DFT results

URhAl (P-62m), +2.25% uniaxial strain along [0001]; TM; magnetization M: 0.68 Bohr magnetons per atom [lab value: URhAl (P-62m): net moment = 0.35 μB/atom (at 2 K, by magnetometry, on a single crystal)]